Compound & Symmetry & System & expt. & Method & Remark & Result \\
\hline
Al2SeS & P63mc & sheet, 3 layers & - & PBE+D3(BJ) & - & orientationally averaged effective hole mass (harmonic average) 5.411 m_0 \\
alpha-quartz germanium oxide & - & - & formation enthalpy -540.1 kJ/mol (quartz form, 298 K) & DFT (r2SCAN) & doubtful: it includes the strain energy of another functional's geometry & E$_f$ -1.7 eV per atom \\
BiCuSeO & P4/nmm & - & band gap 0.8 eV (ZrSiCuAs type, indirect) & revTPSS & - & calculated largest gap near E$_F$ 0.371 eV; calculated HOMO-LUMO gap 0.371 eV \\
2H-WSSe & - & 2D slab, 3 layers & WSSe (P3m1): optical gap 1.84 eV (film, 1 layer, photoluminescence band centre) & DFT (LDA) & - & calculated band-gap energy 0.5 eV \\
Ti & Fm-3m & Sc substituting for Ti, 1 in 27 & - & PET-OMat-S (machine-learned potential) & - & substitution energy 0.4 eV \\
ordered Sn$_{0.25}$Ge$_{0.75}$Se & Pm, No. 6 & - & - & PBE0@PBE & - & calculated band-gap energy 1.6 eV \\
Sn2STe & R-3m & (11-20) surface, 4.3 Å film & - & PW91 & - & ionization potential 4.8 eV \\
ZrTi2 & P6/mmm & (10-10) surface, 4.0 Å film & - & DFT (PBEsol) & - & surface energy γ 2.2 J/m^2 \\